DFT results

At the RPBE level, Te₂TlZr (0001) (space group P3̄m1) shows a RPBE ΔE_ads(*H) of 0.61 eV.

At the DFT-PBEsol level, the (114) surface of YPd2Si2 (space group I4/mmm) shows a surface energy of 1.63 J m⁻².

According to DFT-r2SCAN, TiPt5Ga (space group P4/mmm) has a modulus of rigidity of 98 GPa and a modulus of elasticity of 255 GPa.

According to DFT-r2SCAN, GdNi₇O₁₂ (110) (space group Im3̄) has a surface energy of 1.79 J m⁻².

At the DFT-r2SCAN level, O in an interstitial position (Oᵢ) in C₃Ti₂V₂ (space group C2/m) shows a binding energy (BE) of one additional O atom of 3.72 eV, an effective volume of one added oxygen atom of 0.9 Å3 and a change in total magnetic moment of the cell on adding one O atom of 0.00 μB.

At the DFT-HSE06 level, ordered Mg₀.₂Zn₀.₈Se (space group P3m1) shows a calculated energy band gap of 2.57 eV.

According to r2SCAN+U, alpha-CuI₂O₆ has a maximum local moment m_max of 0.74 μB, a saturation magnetisation μ_0M_s of 0.00 T and an energy by which FM order is favored over the best competing order of -1 meV per magnetic atom.

At the DFT-r2SCAN level, Sr2ZnMoO6 (space group P21/c) shows a magnetization M of 0.00 μB/atom.

According to DFT-r2SCAN, BNi₂ (211) (space group I4/mcm) (remark: on (211), with the saddle 0.81 eV below the gas) has a ΔE‡_diss from H₂S(g) (r²SCAN) of 0.00 eV.

According to r2SCAN, against HSE06's band edges, interstitial F in In3Ga5O12 (space group Ia-3d) has a donor ionisation energy (E_C − E_D) of 1.00 eV, an acceptor energy level E_A measured from the top of the valence band of 2.39 eV and a min(E_T − E_V, E_C − E_T) for the deepest defect level of 1.00 eV.

According to r2SCAN+rVV10, ordered Rb₂Se₀.₅S₀.₅ (space group P4/mmm) has a ρ of 3.12 g/cm³, an energy relative to competing phases of 4 meV atom⁻¹ and a cohesive energy of 2.76 eV per atom.

At the DFT-HSE06 level, Gd₃LuMo₆O₂₄ (space group P1) shows a calculated energy band gap of 4.71 eV.

At the HSE06 (on a learned potential's structures, which DFT didn't relax again where its forces were small, with any size correction from that potential's own relaxations, and in HSE06's lattice) level, zircon-type O₄VY (ion: Cu, by: interstitial, directions: 1) shows an E_m (Cu_i, lowest-barrier path, HSE06) of 0.046 eV.

At the DFT-PBEsol level, MgRhTi (space group P4/nmm) (compare: mixture) shows a volume calculated with the PBEsol functional of 16.00 Å³/atom and an energy of formation ΔE_f (GGA-PBEsol) of -0.556 eV per atom.

According to r2SCAN+U with 1.5 eV on Fe, inverse spinel Fe₂NiO₄ (110) (space group Imma) (on: anion, u: Fe 1.5) has an anion-site hydrogen adsorption energy ΔE_ads of -2.04 eV.

According to the study of a defect (r2SCAN, against HSE06's band edges, with one trapped carrier's self-interaction removed), Pd incorporated on the Al sublattice (Pd_Al) in Al₂CS (space group I4̄2d) has a defect formation energy E_f (E_F at midgap, most favorable chemical potentials) of 3.91 eV.

According to HSE06+D3, As₄Ga₄HgS (space group Cm) has a magnetization M of 0.00 μB/atom.

According to r2SCAN+rVV10, ordered Mg₀.₇₅Hg₀.₂₅Te (space group P4̄3m) has a cell volume per atom of 33.7 Å³/atom.

At the r2SCAN+rVV10 level, Cu₂HgS₃SeSi (010) (space group Pmn2₁) (against: water) shows an ionization potential (semilocal DFT) of 5.15 eV and an electron affinity (semilocal DFT) of 4.49 eV.

According to DFT-r2SCAN, the (110) surface of WMo3 (space group Fm-3m) has an E_vac − E_F of 4.63 eV.

At the DFT-HSE06 level, AgBi4Cu3W8O32 (space group P-1) shows a calculated energy band gap of 2.50 eV.

At the HSE06+D3 level, AgGaS₃Zn (space group I4̄2d) shows a calculated energy band gap of 2.49 eV.

At the DFT-r2SCAN level, Cd₁₅Hg₁₆O₁₆ReSe₁₆ (space group P1) shows a cell volume per atom of 21.8 Å³/atom.

According to DFT-HSE06, AsFSrZn (space group P4/nmm) has a cell volume per atom of 19.4 Å³/atom.

At the band alignment in G0W0 (on r2SCAN's bands) level, the (100) surface of Mg4TeSe2S (space group P-4m2) (atoms: as cut) shows an ionization energy (G0W0) of 6.02 eV and an E_vac − E_CBM (G_0W_0) of 2.29 eV.

At the RPBE level, Ge₂NiPt (011) (space group P2₁/m) (remark: on (011), O next to Ge, H to Ni and Pt) shows a RPBE energy of H₂O fragments coadsorbed on neighboring sites of -0.13 eV.

According to r2SCAN+rVV10, gamma-GaSe (space group R3m) has a calculated min. direct gap of 1.38 eV. In the lab, it shows a band gap of 2.0 eV.

According to an optimally tuned hybrid (PBE-based), Ca2V2O7 (space group P-1) has an excess of the minimum direct energy gap over E_g as predicted by the optimally tuned hybrid of 0.04 eV, a tuned fraction of short-range exact exchange of 23.5 % and a Wannier spread Ω of the orbital used for tuning of 1.04 Å².

At the DFT-r2SCAN level, full-Heusler Mn₂SiV shows a cell volume per atom of 11.2 Å³/atom.

According to r2SCAN+rVV10, averaged at 300 K, hieratite (F₆K₂Si) has an average hole effective mass of 8.23 m_e.

According to DFT-r2SCAN, AlNi₄Y (space group Cmmm) has an E_f of -0.49 eV per atom.

According to r2SCAN+U, Sr2Mn2O5 (space group Pbam) has an E_f of -2.61 eV per atom.